Calculated properties

Q: What does PET-MAD-S 1.6 (machine-learned potential) give for Ta2VCN2 (Amm2)?
A: The compression modulus is 298 GPa.

Task: estimate the LDA result for SiC (carborundum) (P-6m2).
Answer: compression modulus 207 GPa
Experiment gives SiC (zinc blende (3C, beta), F-43m) a bulk modulus of 225 GPa (quoted earlier experiment).